Computed values

At the DFT-PBEsol level, a nitrogen dopant on a sulfur site (site 4 of 5) in monoclinic Sn3PtS7Se (space group #8) (1 of 14 replaced) shows a substitution energy of 2.75 eV.
According to r2SCAN+rVV10, a (11-20)-oriented surface of hexagonal TiCuAl (space group #187) (d_slab = 10.5 Å) has a vacuum work function of 4.52 eV.
At the DFT-HSE06 level, a neutral Sr vacancy (7-fold site) in Sr2PtI (space group P21/m) (32-atom cell) shows a density of states N(E) averaged over approximately EF ± 0.4 eV of 0.291 states/eV per atom.
According to vdW-DF-cx, tetragonal La2Pd3AgP4 (space group #115) has a density of states N(E) averaged over approximately EF ± 0.4 eV of 0.348 states/eV per atom.
According to DFT-r2SCAN, a gold dopant on an aluminum site in D0c Pt3Al (1 of 8 replaced) has a density of states N(E) averaged over approximately EF ± 0.4 eV of 0.648 states/eV per atom.
At the DFT-HSE06 level, an aluminum dopant on a vanadium site in orthorhombic CaV2O5 (space group #59) (1 of 8 replaced) shows a substitution energy of 0.55 eV.
At the GAM level, a (100)-oriented surface of tetragonal LaCuIn3 (space group #107) (d_slab = 9.0 Å) shows a vacuum work function of 3.78 eV.
According to HISS, a (10-11)-oriented surface of trigonal BaMg2P2O8 (space group #147) (d_slab = 12.0 Å) has a theoretical band gap of 6.81 eV.
According to r2SCAN+D3(BJ)-ATM, As substituting for S in MgCd2HgS4 (space group I-42m) (1 in 16) (remark: doubtful: it includes the strain energy of another functional's geometry) has a substitution energy of 2.61 eV.
At the r2SCAN+D3(BJ)-ATM+SOC level, the (10-10) surface of Nb4V2Mo3 (space group P-3m1) (15.5 Å film) shows a vacuum work function of 3.89 eV.
At the PBEsol+DMFT level, a rhenium dopant on a tungsten site (next to 8 Al and 4 Cu) in tetragonal W4CoCuAl10 (space group #123) (25% Re doping) shows a largest paramagnetic-state d-shell local moment at long times of 0.908 μB and a largest instantaneous d-electron local moment of 1.581 μB.
According to DFT-HSE06, a nickel dopant on a silver site (site 2 of 2) in tetragonal Ag2GaBO4 (space group #82) (25% Ni doping) has a theoretical E_gap (HOMO-LUMO) of 1.002 eV, a cell spin magnetic moment of 1 μB and a maximum site-projected spin moment of 0.999 μB.
At the DFT-HSE06 level, a (100)-oriented surface of tetragonal MgZr3N4 (space group #139) (d_slab = 9.0 Å) (remark: doubtful) shows a vacuum work function of 2.05 eV.
At the DFT-PBEsol level, a selenium dopant on a nitrogen site (site 3 of 3) in alpha-triphosphorus pentanitride (space group #15) (1 of 30 replaced) (remark: doubtful: two programs disagree under PBEsol) shows a substitution energy of 4.36 eV.
At the HSEsol level, a freestanding sheet of rhombohedral magnesium telluride (MgTe) (space group #166) (3 layers thick) shows a theoretical band gap of 3.06 eV. Experimentally, bulk MgTe (phase not stated) has a band gap of 3.49 eV.
According to r2SCAN+rVV10, a sheet of CoCl3 (space group P-31m) (4 layers) has an E_vac − E_CBM of 5.47 eV.
According to DFT-PBEsol, a cadmium dopant on a gallium site (site 7 of 7) in triclinic Ga7P2As3Sb2 (space group #1) (1 of 14 replaced) (remark: doubtful) has a cell spin magnetic moment of 0.189 μB and a maximum site-projected spin moment of 0.034 μB.
According to DFT-HSE06, a (100)-oriented surface of tetragonal Ti2NbAl5 (space group #139) (d_slab = 3.9 Å) has a density of states N(E) averaged over approximately EF ± 0.2 eV of 0.653 states/eV per atom.
At the DFT-HSE06 level, an aluminum dopant on a platinum site in A15 V3Pt (25% Al doping) shows a density of states N(E) averaged over approximately EF ± 0.4 eV of 0.692 states/eV per atom.
At the PET-MAD-S 1.6 (machine-learned potential) level, tetragonal SrCa3Zn2 (space group #99) shows an E_form of -0.15 eV per atom.
At the AM05 level, orthorhombic GaAl3Sb2As2 (space group #38) shows an E_form of -0.23 eV per atom.
According to WC, a (0001)-oriented surface of trigonal ScPd2In2 (space group #164) (d_slab = 5.5 Å) (remark: doubtful) has a density of states N(E) averaged over approximately EF ± 0.2 eV of 0.540 states/eV per atom.
According to PET-OMat-S+D3(BJ) (machine-learned potential), rhombohedral SrCdAsI (space group #166) has a c44 of 8.96 GPa and a Poisson's ratio (Hill) of 0.266.
According to HSEsol, tetragonal iron trialuminide (FeAl3) (space group #136) has a theoretical band gap of 0.65 eV.
According to r2SCAN+rVV10, the neutral tantalum vacancy in rhombohedral TaWS4 (space group #160) (24-atom host supercell) has a density of states N(E) averaged over approximately EF ± 0.4 eV of 0.281 states/eV per atom.
At the DFT (LDA) level, monoclinic PbSn5Se2S4 (space group #5) (remark: doubtful: it includes the strain energy of another functional's geometry) shows an E_form of -0.50 eV per atom.
According to r2SCAN0, an indium dopant on a gallium site (site 2 of 2) in gamma-gallium selenide (1 of 14 replaced) has a theoretical largest energy gap near the Fermi level of 2.715 eV and a theoretical E_gap (HOMO-LUMO) of 2.715 eV. Experimentally, undoped GaSe (R3m) has a band gap of 2.0 eV.
According to DFT-r2SCAN, the neutral zinc vacancy (site 2 of 3) in trigonal Zn6S5Se (space group #157) (36-atom host supercell) has a mean radial shift ⟨Δr⟩ of the defect's first neighbours (negative if inward) of -0.029 Å and a largest host-atom relaxation distance of 0.070 Å.
At the DFT-HSE06 level, Pd substituting for Ge in alpha-quartz GeO2 (space group P3121) (1 in 9) shows a substitution energy of 7.52 eV.
According to DFT-PBEsol, SnGe2Si5 (space group I-42m) has an electron effective mass m* of 0.19 m₀.
According to r2SCANh, a neutral B interstitial in Hf2WIrO8 (space group Cmmm) (24-atom cell) has a theoretical largest energy gap near the Fermi level of 0.256 eV and a theoretical E_gap (HOMO-LUMO) of 0.000 eV.
According to DFT-PBEsol, a (11-20)-oriented surface of rhombohedral In5N2PAs2 (space group #160) (d_slab = 7.9 Å) has an ionization potential (IP) of 5.12 eV.